Computed values

With DFT (PBEsol), we obtain for orthorhombic La-Co-Pd compound LaCo3Pd2 (Cmmm, No. 65) (uniaxial [010] strain of -2%) a magnetization M of 0.77 μ_B/atom.
With DFT-LDA, we obtain for trigonal lithium indium telluride (LiInTe2) (P-3m1, No. 164) (uniaxial [11-20] strain of +0.75%) (remark: without LO-TO splitting) a highest optical phonon frequency at Γ of 258 cm⁻¹.
Calculations on K2TlPO4 (I-42m) with DFT (PBEsol) (remark: doubtful) yield a directionally averaged hole effective mass (harmonic mean) of 4.252 m₀.
With PET-MAD-S 1.6 (machine-learned potential), we obtain for cubic magnesium oxide (MgO) (Fm-3m, No. 225) a cell volume per atom of 9.3 Å³ per atom. In the lab, it shows a volume of 9.35 Å³/atom (300 K, diffraction).
With DFT (PBEsol), we obtain for Y3Co2Pd (P4/mmm) a DOS within ~0.4 eV of EF of 0.598 states/eV per atom, a spin polarization near the Fermi level of -4.87 %, a highest zone-center phonon frequency of the computed cell of 201.7 cm⁻¹ and a max. atomic spin moment ms of 0.720 μB.
With HSE06 hybrid DFT, we obtain for cubic bismuth tin oxide (Bi12SnO20) (I23, No. 197) (uniaxial [111] strain of -2.4%) a computed E_gap of 3.61 eV. In the lab, unstrained Bi12SnO20 (I23) shows a band gap of 2.86 eV (powder, 295 K, diffuse reflectance).
Calculations on cubic Fe-Ga-V compound Fe2GaV (Fm-3m, No. 225) with r2SCAN+SOC yield a cell volume per atom of 11.4 Å³ per atom.
Calculations on rhombohedral CoNiGeSi3 (R3m, No. 160) (+1.6% strain along [0001], no Poisson relaxation) with r2SCAN meta-GGA yield a frequency of the lowest Γ-point optical mode (negative values denote imaginary frequencies) of 106.0 cm⁻¹.